1. MnFeF5·2H2O (space group Imma): r²SCAN+U net magnetization 0.00 Bohr magnetons per atom; vs measured: saturation moment per atom 0.192 μB (powder, spontaneous moment, low temperature, magnetization)
2. ZrVO3(AsO4) (space group R3): r2SCAN meta-GGA crystal density 3.00 g/cm3, energy relative to competing phases 3 meV atom⁻¹, cohesive energy 5.78 eV/atom
3. LiGdSi (space group P-62m): DFT (PBE) mean atomic volume 20.6 Å^3/atom
4. Li5(CN2)N (space group P-6m2): HSE06 hybrid DFT calculated E_gap 2.95 eV
5. Cs2CoF6 (space group Fm-3m): constrained RPA (on PBEsol's bands without spin) on-site Coulomb repulsion U in the frontier d bands from constrained RPA 5.6 eV, on-site exchange interaction J of the frontier d bands in the constrained random-phase approximation 0.40 eV, U/W (cRPA, frontier d bands) 2.46, energy cost of moving an electron between two ions divided by the hopping broadening of its orbitals 30.28
6. K2Ge2O5 (space group R3): r2SCAN meta-GGA crystal density 3.10 g/cm3, cohesive energy 4.46 eV/atom
7. TlGdS2 (space group R-3m): r2SCAN meta-GGA mean atomic volume 26.8 Å^3/atom
8. SiI3 (space group R-3): HSE06 hybrid DFT calculated E_gap 3.77 eV
9. c-Na3PSe4: HSEsol formation energy from the elements -0.86 eV/atom
10. YGaTeO6 (space group P-31c): r2SCAN meta-GGA formation energy from the elements -2.25 eV/atom
11. monoclinic TaTe2 (space group C2/m): DFT (PBE) mean atomic volume 28.0 Å^3/atom; vs measured: volume 26.32 Å³/atom (diffraction)
12. Cu2ZrCl6 (space group P-31m): HSE06+D3 formation energy from the elements -1.36 eV/atom
13. KTlFe2O4 (space group R-3): r2SCAN meta-GGA mean atomic volume 15.8 Å^3/atom
14. Ba4CoTi3O11 (space group P4/mmm): r2SCAN meta-GGA net magnetization 0.00 Bohr magnetons per atom
15. Ba2RhIrN2 (space group P-3m1): HSE06 hybrid DFT HSE06 bulk modulus 68 GPa, elastic shear modulus μ at the HSE06 level 28 GPa, elastic modulus E at the HSE06 level 74 GPa
16. matlockite-type PbBrF: DFT (PBE) net magnetization 0.00 Bohr magnetons per atom
17. Mo3HSI3 (space group C2/m): r2SCAN meta-GGA net magnetization 0.00 Bohr magnetons per atom
18. LiNbO3-type MgTiO3: r2SCAN meta-GGA formation energy from the elements -3.22 eV/atom; vs measured: MgTiO3 (geikielite, R-3): formation enthalpy -3.259 eV/atom
19. Cs2CoO3 (space group C2/m), species: H2O: r²SCAN+U energy liberated on incorporation of H2O 1.09 eV per molecule, H2O uptake by weight in the first reaction step 10.6 %
20. ScCuGe (space group P63mc): DFT (PBE) crystal density 6.04 g/cm3, energy relative to competing phases 5 meV atom⁻¹, cohesive energy 4.45 eV/atom, D(EF) 0.15 per eV per atom
21. NaFe2O3 (space group P21): r²SCAN+U mean atomic volume 10.6 Å^3/atom; vs measured: NaFe2O3 (P-3m1): volume 10.42 Å³/atom (diffraction)
22. BaLaCoO4 (space group P21): r²SCAN+U crystal density 6.47 g/cm3
23. Li7TaO6 (space group R3): r2SCAN meta-GGA net magnetization 0.00 Bohr magnetons per atom
24. ScUO4 (space group R-3m): r2SCAN meta-GGA crystal density 8.10 g/cm3, energy relative to competing phases 44 meV atom⁻¹, cohesive energy 7.10 eV/atom
25. Li2MgGeO4 (space group Pmn21): r2SCAN meta-GGA mean atomic volume 10.7 Å^3/atom
26. CsCoFeO4 (space group I-4): r²SCAN+U max. atomic moment 3.51 Bohr magnetons, saturation magnetic polarisation Js 0.00 T, energy of the lowest non-ferromagnetic order relative to the ferromagnetic state -611 meV per magnetic atom
27. TiBe (space group Pm-3m): r2SCAN meta-GGA net magnetization 0.00 Bohr magnetons per atom
28. Mg3Zr2N3 (space group I4/mmm): DFT-LDA net magnetization 0.00 Bohr magnetons per atom
29. Ra2BiPaO6 (space group R-3): HSE06 with spin-orbit coupling difference between the direct and fundamental band gaps (HSE06+SOC) 0.24 eV, decrease in the HSE06 bandgap on including SOC 0.69 eV
30. GdBO3 (space group P21/c): DFT (PBE) crystal density 7.03 g/cm3, cohesive energy 6.72 eV/atom
31. EuB3O6 (space group R3): r2SCAN meta-GGA elastic shear modulus 102.3 GPa, Young's modulus 254 GPa
32. MgIn2Se4 (space group R-3m): r²SCAN+rVV10 crystal density 4.98 g/cm3, energy relative to competing phases -13 meV atom⁻¹, cohesive energy 3.46 eV/atom